We ran DFT-LDA on TaW<sub>3</sub>S<sub>8</sub> (space group Imm2, No. 44) (on the lattice of TaW3Se8) and found that its calculated band-gap energy is 0.00 eV. Experiment gives unstrained CrVO4 (orthorhombic CrVO4-type (phase III), Cmcm) a band gap of 2.62 eV (powder, 300 K, optical absorption). When orthorhombic CrVO<sub>4</sub> (space group Cmcm, No. 63) (-1% uniaxial strain along [001]) is calculated with hybrid DFT (HSE06), the calculated band-gap energy is 3.10 eV. When V<sub>3</sub>MoO<sub>6</sub> (space group R3, No. 146) is calculated with r2SCAN+rVV10 (remark: doubtful), the calculated band-gap energy is 0.00 eV. Experiment gives SiO2 (P3221) a band gap of 9.0 eV (quartz, approximate). When alpha-quartz SiO2 (space group P3221) is calculated with GW (G0W0 from PBEsol), the calculated band-gap energy is 8.83 eV. We ran PBE+D3 on ordered Mg<sub>0.2</sub>Zn<sub>0.8</sub>S (space group R3m, No. 160) (-1.5% biaxial strain in the (0001) plane) and found that its calculated band-gap energy is 2.61 eV. We ran DFT-LDA on Al2InGa3Sb6 (space group P31m) (-2.4% biaxial strain in the (0001) plane) (remark: doubtful: the gap is so narrow that the bands may be crossed or inverted) and found that its calculated band-gap energy is 0.09 eV. When ordered Ga<sub>0.2</sub>Al<sub>0.8</sub>P (space group I-4m2, No. 119) (-1% biaxial strain in the (001) plane) is calculated with DFT (PBE), the calculated band-gap energy is 1.54 eV. When SnC (space group P6<sub>3</sub>mc, No. 186) (+2% biaxial strain in the (0001) plane) is calculated with DFT (PBEsol), the calculated band-gap energy is 0.67 eV.